First-principles data

* cubic SnBaO3 (#221): rigid-ion Morse (force field) volume 14.0 Å³ per atom [experiment: volume 13.87 Å³/atom (diffraction)]
* NiCoF4 (#14), uniaxial strain ∥ [010]: -2.25%, transverse dimensions constant: PBEsol net moment 0.00 μB per atom